DFT results

We ran r²SCAN on Cu2CdSnTe4 in I-42m and found that its calculated bandgap energy is 0.16 eV. We ran r²SCAN on V4Ru5Zn in P4/mmm and found that its bulk modulus B_0 is 244 GPa. When a Cd_i center in beta-As2Te3 is calculated with the study of a defect (r2SCAN+rVV10, against HSE06's band edges), the ΔH_f of the defect at E_F = E_VBM + E_g/2 in its most favorable growth limit is 1.27 eV and the ΔE_f of the interstitial (E_F at mid-gap, μ of the pure element) is 0.24 eV. When Ho3Te2Se2 in C2/m is calculated with r2SCAN+rVV10, the V/N is 28.5 A^3/atom. When the (11-1) surface of Cd2AsCl2 in P21/c is calculated with band alignment (HSE06, as a correction to r2SCAN+rVV10) (remark: about 0.6 eV less on a face of like energy), the HSE06 driving force for water oxidation at pH 7 is 0.55 eV. We ran a fit to the RPA's screening (on r2SCAN's bands) on SmBiS3 in Pnma and found that its range-separation parameter of the model dielectric function is 1.26 Å⁻¹. When α-Zr(SO4)2 is calculated with r2SCAN+rVV10, the formation energy per atom is -2.10 eV/atom. Experimentally, it has a formation enthalpy of -2217.1 kJ/mol (298 K). We ran r²SCAN on Li18AgTa17O36 in Amm2 and found that its crystallographic density D_x is 9.35 g/cc, its energy relative to competing phases is 76 meV/atom and its E_coh per atom is 6.24 eV/atom. We ran r²SCAN on B2 CoGa in Pm-3m and found that its root-mean-square band velocity at E_F is 5.49 10⁵ m/s, its plasma frequency along the a axis is 4.61 eV, its b-axis plasma frequency is 4.61 eV and its ω_p (E ∥ c) is 4.61 eV. When Zr2V2N3 in C2/m is calculated with r²SCAN, the crystallographic density D_x is 6.65 g/cc, the E_coh per atom is 6.54 eV/atom and the DOS at E_F is 0.466 per eV per atom. We ran an optimally tuned hybrid (PBE-based) on orthorhombic BiSbSe3 in Pnma and found that its tuned short-range Fock exchange fraction α is 23.2 % and its Wannier spread Ω of the orbital used for tuning is 3.28 Å². When Ag2ZnSiTeSe3 in Cm is calculated with DD-RSH-CAM with spin-orbit coupling, the calculated bandgap energy is 1.44 eV. We ran r2SCAN+rVV10 on a V_Zn^{0} center in MgZn2S3 in Cmc2_1 (Zn-rich growth conditions) and found that its ΔE_f is 4.94 eV. We ran an estimate of Ce³⁺'s light (PBEsol ΔSCF and a learned potential's force constants, scaled to measurement) on YBO3 in Cmcm and found that its est. Ce(III) 5d-to-4f transition energy in emission is 3.39 eV. When K2CN2 in C2/m is calculated with r²SCAN, the crystallographic density D_x is 2.20 g/cc, the energy relative to competing phases is -162 meV/atom and the E_coh per atom is 4.38 eV/atom. When L21 Co2HfSn is calculated with r²SCAN, the root-mean-square band velocity at E_F is 6.08 10⁵ m/s, the plasma frequency along the a axis is 3.33 eV, the b-axis plasma frequency is 3.33 eV and the ω_p (E ∥ c) is 3.33 eV.